Computed values

## AgPt6Fe (I4/mmm)
MACE-MPA-0 (machine-learned potential) results
compression modulus: 218 GPa

## Bi2CaO6 (P-31m), (10-10) biaxial strain, ε = +1%
r2SCAN meta-GGA results
remark: doubtful
hole effective mass (harmonic mean over directions): 3.692 m_0

## In2Ru8Sc5Zr (P2/m)
r2SCAN meta-GGA results
volumetric mass density: 8.560 g cm⁻³
avg. NN distance rNN: 2.742 Å
a: 7.822 Å
lattice constant b: 4.537 Å
c-axis lattice parameter: 7.858 Å
conventional-cell β: 109.6 deg

## Ru2V2Ti2ZrHf (P-4m2)
SevenNet-l3i5 (machine-learned potential) results
remark: not the ground state
cell volume per atom: 16.5 Å3/atom

## C7H5I2NO2 (P-1)
RS-DDH results
calculated direct band gap: 4.553 eV

## PtSn2S6 (C2/m), (001) biaxial strain, ε = -1%
PET-OMat-S+D3(BJ) (machine-learned potential) results
strain energy per atom: 1.117 meV per atom
mean biaxial stress (tension positive): -0.900 GPa

## ZnTi2N (Cmcm)
BEEF-vdW results
calculated energy band gap: 0.00 eV

## Cu2AgPS4 (I-42m)
PBE0 results
calculated direct band gap: 3.413 eV

## Mg4SSeTe2 (C2/m)
SevenNet-0 (machine-learned potential) results
frequency of the lowest Γ-point optical mode (negative values denote imaginary frequencies): 55.94 cm^-1

## WN (tungsten mononitride) (P6_3mc), under biaxial strain of +1.6% in the (0001) plane, other dimensions fixed
r2SCAN meta-GGA results
remark: doubtful
strain energy per atom: 12.30 meV per atom

## Al2CuNi3 (P3m1), (11-20) biaxial strain, ε = -1.2%
HISS results
calculated energy band gap: 0.00 eV

## Al2MgSe4 (Aem2)
r2SCAN meta-GGA results
hole effective mass (harmonic mean over directions): 1.219 m_0
energy difference ΔE with respect to the I-4 ordered configuration: 19.90 meV per atom

## L12 InPt3 (Pm-3m), ε_[110] = -0.8%, uniaxial
OFR2 results
density of states within about 0.2 eV of the Fermi energy: 0.739 states/eV per atom
average Fermi velocity: 4.045 10⁵ m/s
strain energy per atom: 0.677 meV per atom
σ (uniaxial, tension positive): -1.781 GPa

## CoGa2S4 (cobalt thiogallate) (P-3m1)
r2SCAN+rVV10 results
net spin moment: 0.14 μB/atom

## TiScPbBaO6 (F-43m)
PBEsol+U results
density of states within about 0.2 eV of the Fermi energy: 0.642 states/eV per atom
largest atomic spin magnetic moment: 0.000 Bohr magnetons

## SrPdCl6 (R-3m)
PET-OMat-S+D3(BJ) (machine-learned potential) results
formation energy per atom: -1.42 eV per atom

## CrTi3CN (Amm2), parallel spin alignment
r2SCAN meta-GGA results
remark: doubtful
cell volume per atom: 12.0 Å3/atom

## CSe2 (carbon diselenide) (P4_2/mnm), P42/mnm before relaxation
evGW0+BSE results
Eb (lowest direct exciton): 2.227 eV
n at 589 nm including e–h interaction: 1.892

## ZnNiN (P4/mmm)
WC results
remark: doubtful: the average over energy may be far from the value at the Fermi level itself, and can even change the other way
density of states within about 0.2 eV of the Fermi energy: 0.755 states/eV per atom

## La2GeCl2 (R-3m)
B3PW91 results
calculated direct band gap: 1.411 eV

## BiMnRb (P4/nmm)
HSE06 hybrid DFT results
calculated direct band gap: 1.163 eV
largest atomic spin magnetic moment: 4.404 Bohr magnetons
measured: ordered moment = 4.24 μB (for Mn, at 4.2 K, by neutron diffraction, on a powder)

## CuMnO2 (P-1)
DFT (PBEsol) results
θD^el: 402.3 K

## Mg2AgF5 (Cmcm), -1% biaxial strain in the (001) plane
HSE06 hybrid DFT results
calculated direct band gap: 4.333 eV
strain energy per atom: 1.034 meV per atom
mean biaxial stress (tension positive): -1.323 GPa

## Ti2Nb3MoC4 (P3m1)
HSE06 hybrid DFT results
calculated energy band gap: 0.00 eV

## Ni2MoNbTi4 (P4/mmm)
HSE06 hybrid DFT results
compression modulus: 162 GPa

## SrCaCu4O4 (I-4m2), +6.75% shear strain between [100] and [001]
r2SCAN meta-GGA results
remark: doubtful: the cells may differ in a second way, such as a distortion that only some of them made, so their differences needn't come from the stated change
electron effective mass: 0.34 m_0

## hcp Ta (P63/mmc)
DFT (PBEsol) results
density of states within about 0.2 eV of the Fermi energy: 1.244 states/eV per atom
average Fermi velocity: 5.010 10⁵ m/s
E − E(Pm-3n): 251.3 meV per atom

## GeTe (germanium monotelluride) (P6_3/mmc)
HSE06 hybrid DFT results
density of states within about 0.2 eV of the Fermi energy: 0.111 states/eV per atom

## NbTi2SiGe5 (C2)
SCAN+rVV10 results
remark: doubtful: it includes the strain energy of another functional's geometry
formation energy per atom: -0.49 eV per atom

## Nb4Mo2C3 (P3m1)
HSE06 hybrid DFT results
density of states within about 0.2 eV of the Fermi energy: 0.331 states/eV per atom

## TlNaCsPO4 (I-4)
WC results
formation energy per atom: -1.97 eV per atom

## InAlNi2Ca (I-4m2)
DFT (PBEsol) results
cell volume per atom: 17.8 Å3/atom